Compound & Symmetry & Case & observed & Functional & Remark & Result \\
\hline
K2TaNbO6 & Cm & Zr atom occupying a Nb lattice site (Zr_Nb), 1 in 4 & - & DFT-r2SCAN & - & a 5.688 Å; unit-cell edge length b 5.686 Å; unit-cell edge length c 8.058 Å; average nearest-neighbor distance at the 6-coordinate dopant site 2.091 Å; volume change per atom 1.390 % \\
Ga2SeS & Imm2 & sheet, 1 layer & - & r2SCAN+D3(BJ) & doubtful & electron band mass 0.46 m₀ \\
tritin tetraoxide & P21/c & - & Sn3O4 (P21/c): band gap = 2.61 eV (nanostructure, diffuse reflectance) & r2SCAN+D3(BJ) & - & calculated band gap 2.1 eV \\
TiNbV4 & F-43m & Zr atom occupying a Nb lattice site (Zr_Nb), 1 in 4 & - & v2-sregTM & - & electronic DOS in a window of about ±0.4 eV centered on the Fermi energy 1.763 states/eV per atom \\
Ag3PSe4 & Pmn21 & Sn atom occupying a P lattice site (Sn_P), 1 in 4 & - & DFT-r2SCAN & - & energy of substitution -0.3 eV \\
YAgAl & P31m & Mg atom occupying an Ag lattice site (Mg_Ag) (next to 6 Al and 3 Y), 1 in 9 & - & DFT-r2SCAN & - & a 7.255 Å; unit-cell edge length c 4.239 Å; average nearest-neighbor distance at the 9-coordinate dopant site 2.881 Å; volume change per atom 0.980 % \\
AgAu3In8 & P422 & - & - & DFT-HSE06 & - & maximum phonon frequency at Γ (simulation cell) 151.4 cm-1; mixing enthalpy with respect to I4/mcm AgIn2 and I4/mcm AuIn2 -4.440 meV per atom \\
Ca2LaTaO6 & R-3 & - & - & r2SCAN+D3(BJ)-ATM & - & calculated largest energy gap near the Fermi level 4.311 eV; calculated energy separation between the highest filled and lowest empty states 4.311 eV \\
TaCo4Al3 & I4/mmm & (100) surface plane, 4.1 Å film & - & PBEsol+SOC & doubtful: it includes the strain energy of another functional's geometry & surface energy γ 2.4 J/m^2 \\
In3SbS6 & P21/m & (010) surface, 7.7 Å film & - & DFT (LDA) & - & calculated band gap 1.7 eV \\
iridium dioxide & P42/mnm & (101) surface plane, 10.3 Å film & - & MACE-MPA-0 (machine-learned potential) & - & surface energy γ 1.7 J/m^2 \\
nickel diselenide & P-3m1 & sheet, 2 layers & - & r2SCAN+D3(BJ) & - & energy of cleavage 0.6 J/m^2 \\